First-principles data

Hg$_4$CBr$_4$ (space group I4/mmm) was studied in PBE, where its cell volume per atom equals 23.5 Å³ per atom.
Within PBEsol, β1-NiZn (space group P4/mmm) is found to have a calculated density of 8.971 g/cm³, a mean nearest-neighbor separation of 2.482 Å, a lattice constant a of 2.669 Å, a unit-cell parameter c of 3.225 Å and a mean bond length between the Ni site and its 12 nearest neighbours of 2.544 Å. When it is measured, a = 2.73, c = 3.19 Å (L1_0).
InAlO$_3$ (space group R3) was studied in r2SCAN, where its computed VBM–CBM gap equals 3.06 eV.
Within PBEsol, AlGe2TaO6 (space group P4/mmm) (at 5 GPa) is found to have a cell volume per atom of 11.2 Å³ per atom.
Within PBEsol, zinc-blende Si$_{0.5}$Ge$_{0.5}$ (space group F-43m) is found to have a formation energy per atom of 0.02 eV/atom.
Cd$_6$S$_5$Te (space group P3m1) ((0001)-plane biaxial strain: -2.25%) was studied in Stillinger-Weber (force field), where its cell volume per atom equals 25.4 Å³ per atom.
Within PBEsol, ScLuO$_3$ (space group P3m1) is found to have a calculated density of 7.706 g/cm³, a mean nearest-neighbor separation of 2.137 Å, a lattice constant a of 3.453 Å, a unit-cell parameter c of 5.592 Å and a mean bond length between the Sc site and its 4 nearest neighbours of 2.057 Å.
FeCo8Ni (space group P3m1) was studied in EAM (force field), where its bulk modulus B$_0$ equals 179 GPa.
Within PBEsol, ordered Hf$_{0.25}$Zr$_{0.5}$Ti$_{0.25}$O$_2$ (space group Pmm2) (external pressure of 12 GPa) is found to have a longest O bond length in the first coordination shell of 2.584 Å and a volume strain ε$_V$ of -4.145 %.
Within PW91, PbZnSTe (space group Pmmn) is found to have a computed VBM–CBM gap of 0.00 eV.
LuIn$_3$O$_6$ (space group Cm) was studied in LAK (remark: doubtful: it includes the strain energy of another functional's geometry), where its formation energy per atom equals -2.45 eV/atom.
Within PBEsol, anatase TiO$_2$ (space group I4$_1$/amd) (remark: without LO-TO splitting) is found to have a top zone-centre optical mode of 620 cm⁻¹. In experiments on TiO2 (I41/amd), the highest zone-centre phonon is 639 cm⁻¹ (anatase, powder, Raman).
Within r2SCAN, BaPdS$_2$ (space group Imma) is found to have an electron effective mass of 0.41 mₑ.
Within PBE, MoW$_2$NbC$_4$ (space group Pmm2) (external pressure of 5 GPa) is found to have a density of electronic states g(E) within roughly 0.2 eV on either side of the Fermi level of 0.362 states/eV per atom.
Within r2SCAN, lithium niobite (LiNbO$_2$) (external pressure of 1.5 GPa) is found to have a lattice constant a of 2.897 Å, a unit-cell parameter c of 10.38 Å, a calculated density of 5.802 g/cm³, a mean nearest-neighbor separation of 2.110 Å, a shortest center-to-vertex distance in the Li coordination polyhedron of 2.102 Å and a longest Li bond length in the first coordination shell of 2.102 Å. As measured, LiNbO2 (P63/mmc) at ambient pressure has a = 2.9, c = 10.46 Å (experimental value quoted from earlier work).
Within PBE, ordered Sn$_{0.5}$Ge$_{0.5}$Te (space group R3m) is found to have a cell volume per atom of 30.6 Å³ per atom.
Within PBE, TaSi$_3$Ge$_4$ (space group Amm2) is found to have a density of electronic states g(E) within roughly 0.2 eV on either side of the Fermi level of 0.345 states/eV per atom.
rock-salt InP (space group Fm-3m) was studied in PBEsol, where its calculated density equals 5.952 g/cm³, its mean nearest-neighbor separation equals 2.730 Å, its lattice constant a equals 5.459 Å and its mean bond length between the P site and its 6 nearest neighbours equals 2.730 Å. As measured, InP (cubic -43m, F-43m) has a density of 4787 kg/m³.
Fe$_2$PtPd (space group P4/mmm) ((100)-plane biaxial strain: -1%) was studied in PBE, where its total magnetic moment per atom equals 1.61 μ_B/atom.
AuAgHg$_2$ (space group Fm-3m) was studied in PBE, where its calculated density equals 14.38 g/cm³, its mean nearest-neighbor separation equals 2.981 Å, its lattice constant a equals 6.884 Å and its mean bond length between the Hg site and its 8 nearest neighbours equals 2.981 Å.
Mn6O (space group P-31m) (+1.5% uniaxial strain along [0001]) was studied in PBEsol, where its lattice constant a equals 4.472 Å, its unit-cell parameter c equals 3.982 Å, its calculated density equals 8.322 g/cm³, its mean nearest-neighbor separation equals 1.919 Å, its shortest center-to-vertex distance in the O coordination polyhedron equals 1.919 Å and its longest O bond length in the first coordination shell equals 1.919 Å.
Within rigid-ion Morse (force field), Sc2ZnO4 (space group Fd-3m) is found to have a cell volume per atom of 11.8 Å³ per atom.
Within PBEsol, W$_2$MoO$_9$ (space group P-3m1) (-1.6% [0001] uniaxial strain) is found to have a cell volume per atom of 13.7 Å³ per atom.
rhombohedral BiFeO$_3$ (space group R3c) was studied in PBE+U, where its largest atomic spin magnetic moment equals 4.058 μB. As measured, it has an ordered moment of 4.11 μB (rhombohedrally distorted perovskite, single crystal, for Fe).